DFT results

## CoNi2Zn (space group P4/mmm)
MS-B86bl results
average volume per atom: 11 Å³/atom

## C4H20B4Cl2N2O6 (space group P-1, no. 2), 1 GPa
PET-OMat-S+D3(BJ) (machine-learned potential) results
average volume per atom: 9 Å³/atom

## cubic KMnCl3, 2 GPa
PBEsol results
average volume per atom: 23 Å³/atom

## C6H2B2Cl2Se4 (space group P-1), -1% biaxial strain in the (001) plane
r2SCAN+D3(BJ) results
average volume per atom: 19 Å³/atom

## CdHg4S2Se3 (space group Imm2)
PBEsol results
average volume per atom: 27 Å³/atom

## C13H16Ru (space group P-1, no. 2)
rev-vdW-DF2 results
remark: doubtful: the cell isn't fully relaxed
average volume per atom: 8 Å³/atom
measured: volume 8.54 Å³/atom (100 K, diffraction)

## C2 N3 Ti5 (space group Immm, no. 71)
SevenNet-0 (machine-learned potential) results
average volume per atom: 10 Å³/atom

## In2Al4N3P3 (space group P3m1)
PBEsol results
average volume per atom: 17 Å³/atom

## ordered Ti0.5Hf2.5Ta2 (space group P4/mmm, no. 123)
PBEsol results
average volume per atom: 19 Å³/atom

## Pd5 Sr1 (space group F-43m, no. 216)
PBEsol results
average volume per atom: 17 Å³/atom
measured: Pd5 Sr1 (P6/mmm): volume 18.66 Å³/atom (diffraction)

## Cs2 F6 Na1 Zn1 (space group Fm-3m, no. 225), (111) biaxial strain, ε = +1%
PBEsol results
average volume per atom: 17 Å³/atom

## Ni2SiGe (space group Fm-3m), at 4 GPa
MACE-MPA-0 (machine-learned potential) results
average volume per atom: 12 Å³/atom